Calculated properties

According to r2SCAN meta-GGA, Ca3Pt4Ge13 in Pm-3n, #223 has a net magnetic moment μ of 0.00 μ_B/atom.
At the r2SCAN meta-GGA level, HfMoO5 in Pnma, #62 shows a mean atomic volume of 15.6 Å³/atom.
At the HSE06 with spin-orbit coupling where it matters, at 300 K level, gallium(III) sulfide in Imm2, #44 shows a HSE06 density-of-states hole mass mdh of 1.84 m_e.
At the r2SCAN meta-GGA level, Ni2Pd in Fd-3m shows a calculated density of 10.24 g/cm3, an E_compound − E_competing phases of 82 meV per atom, a cohesive energy per atom of 4.38 eV/atom and a D(EF) of 1.37 per eV per atom.
According to r2SCAN meta-GGA, B2 MnNi has a spin polarization of the current (negative for minority spin) of 80 %, a minimum plasma energy ħω_p over all directions of 6.35 eV, a largest principal value of the plasma frequency tensor of 6.35 eV, a resistivity–MFP product of 9.9 10⁻¹⁶ Ω m², a ρλ along the best axis of 9.9 10⁻¹⁶ Ω m² and a ρ0λ along the worst transport axis of 9.9 10⁻¹⁶ Ω m².
According to r2SCAN meta-GGA, anti-CdI2-type dititanium oxide(01-12) has a vacuum work function of 3.59 eV.
At the r2SCAN meta-GGA level, Nb3Rh11Cu4 in Cmmm, #65 shows a net magnetic moment μ of 0.00 μ_B/atom.
At the r2SCAN meta-GGA level, Hf7AsO16 in P1, #1 shows a mean atomic volume of 11.2 Å³/atom.
According to HSE06 hybrid DFT, zirconium tungstate in P213, #198 has a calculated direct band gap of 5.28 eV. Measurements on it find a band gap of 4.0 eV.
According to r2SCAN meta-GGA, HfZrNi6 in P63/mmc, #194 has a B0 of 195 GPa.
At the r2SCAN meta-GGA level, Ti2TaN3(10-10) in P63/mmc, #194 shows a vacuum work function of 3.92 eV.
According to r2SCAN meta-GGA, Sc2Ru(0 0 1) in I4/mmm, #139 has a surface formation energy of 0.85 J/m².
At the HSE06 hybrid DFT level, LiZn3GaO5 in Pna21 shows a calculated VBM–CBM gap of 3.25 eV.
At the r2SCAN meta-GGA level, Rb2HgH4(1 1 1) in Fddd, #70 shows a surface formation energy of 0.17 J/m².
At the r2SCAN meta-GGA level, MgCd3Te4 in Pmn21, #31 shows a mean atomic volume of 34.9 Å³/atom.
According to r2SCAN+rVV10, NaCl-type manganese telluride has a heat of formation of -0.51 eV/atom. When MnTe (P63/mmc) is measured, the formation enthalpy is -26.6 kcal/mol, or -0.577 eV/atom (298 K, calorimetry).